DFT results

Al<sub>3</sub>Sc<sub>2</sub>B<sub>3</sub>N<sub>8</sub> [Pm] was studied in r2SCAN, where its length of lattice vector a equals 5.440 Å, its length of lattice vector b equals 3.007 Å, its length of lattice vector c equals 9.292 Å, its density ρ equals 3.445 g/cm^3, its average nearest-neighbour interatomic distance equals 1.720 Å and its β angle of the conventional unit cell equals 90.06 °. NbW2MoS8 [Pmm2] (+2% biaxial strain in the (010) plane) was studied in GFN1-xTB (tight binding), where its electronic DOS in a window of about ±0.4 eV centered on the Fermi energy equals 0.313 states/eV per atom, its E<sub>strained</sub> − E<sub>unstrained</sub> equals 8.356 meV atom⁻¹ and its average in-plane stress (σ<sub>xx</sub> + σ<sub>yy</sub>)/2 (tensile > 0) equals 3.583 GPa. Within PBEsol, Mo<sub>2</sub>WReO<sub>12</sub> [I4mm] (ε_[001] = -1.2%, uniaxial) is found to have a length of lattice vector a of 7.533 Å, a length of lattice vector c of 7.675 Å, a density ρ of 5.749 g/cm^3, an average nearest-neighbour interatomic distance of 1.825 Å, a shortest O–neighbor distance in the first coordination shell of 1.751 Å and a largest O–ligand distance in the first coordination shell of 1.913 Å. Within PBE, Sn<sub>5</sub>Au<sub>2</sub> [I4/mmm] (8 GPa) is found to have a theoretical bandgap energy of 0.00 eV. A 2D sheet of ZrHfSe<sub>4</sub> was studied in optB88-vdW, where its electron affinity χ equals 5.30 eV. InGa2AsSb2 [I-4m2] was studied in PBEsol, where its volume equals 28.4 A^3/atom. Within r2SCAN+D4, Ga<sub>4</sub>Hg<sub>11</sub>P<sub>4</sub>Cl<sub>16</sub> [C2/m] (ε_[001] = +2%, uniaxial) is found to have a hole effective mass m<sub>h</sub>* harmonically averaged over directions of 7.835 m_0. Within r2SCAN, Mg<sub>2</sub>SSe [Ima2] is found to have a density ρ of 2.725 g/cm^3, an average nearest-neighbour interatomic distance of 2.482 Å, a length of lattice vector a of 8.192 Å, a length of lattice vector b of 8.195 Å and a length of lattice vector c of 11.59 Å. GaIn<sub>4</sub>ScN<sub>6</sub> [C2/m] (biaxial ε<sub>∥</sub> = -1.6%, (001) plane) was studied in PBEsol, where its electron band mass equals 0.12 m_0. Within PBE, CoRuSi<sub>4</sub> [P4/mmm] is found to have a length of lattice vector a of 3.760 Å, a length of lattice vector c of 5.911 Å, a density ρ of 5.413 g/cm^3, an average nearest-neighbour interatomic distance of 2.337 Å, a shortest Si–neighbor distance in the first coordination shell of 2.308 Å and a largest Si–ligand distance in the first coordination shell of 2.679 Å. In2SeS [Pmn21] was studied in SevenNet-0 (machine-learned potential), where its Hill shear modulus equals 10.58 GPa, its Young's modulus (Voigt–Reuss–Hill average) equals 27.68 GPa, its Voigt-Reuss-Hill Poisson ratio ν<sub>VRH</sub> equals 0.308, its longitudinal sound velocity v<sub>l</sub> (polycrystalline) equals 2.696 km/s, its S-wave velocity of the polycrystalline material equals 1.419 km/s and its elastic-constant Debye temperature T<sub>D</sub> equals 157.6 K. Within PET-OMat-S (machine-learned potential), Ti6GaSn [P-6m2] is found to have a volume of 17.3 A^3/atom. Within r2SCAN, Au4N3Br2Cl [C2] is found to have a volume of 19.8 A^3/atom. Measurements on ZrO2 (P21/c) find a volume of 11.88 Å³/atom (diffraction). ZrO<sub>2</sub> (zirconium dioxide) [I4/m] was studied in PBEsol, where its volume equals 14.2 A^3/atom. A sheet of CuCl was studied in LDA, where its ionization energy equals 5.61 eV. In the lab, unstrained AlP (F-43m) shows an electronic permittivity of 7.54. In the lab, unstrained AlP (zincblende, F-43m) shows a refractive index of 3 (300 K). zinc-blende AlP [F-43m] (+3% uniaxial strain along [001]) was studied in PBEsol, where its lowest q = 0 optical phonon frequency ν<sub>opt</sub> (minus sign if imaginary) equals 427.1 cm-1, its one-third of the trace of the high-frequency dielectric tensor equals 8.380, its directionally averaged long-wavelength refractive index equals 2.895 and its Δn (n<sub>e</sub> − n<sub>o</sub>) equals 0.038.